First-principles data

Compound, Symmetry, Case, Method, Volume [Å³/atom], lab value
HfZrTa2V4Ge4, I4mm, -, vdW-DF3-opt2, 15.7, -
Mg3ZnSe3Te, Cm, -, PBEsol, 26.8, -
Mn8BC3, P422, -, PET-OMat-S (machine-learned potential), 8.6, -
Lu2BiSbO6, R3, -1% biaxial strain in the (0001) plane, MS-B86bl, 17.0, -
CaPtMnSi2, I-4m2, -, PBEsol, 16.2, -
Na2TeF6, P-31m, -, HSE06, 14.8, -
LiPd2Sn, Fm-3m, -, LDA, 14.9, volume 15.36 Å³/atom (diffraction)
LaNi3Cu2, P6/mmm, -, N12, 14.4, -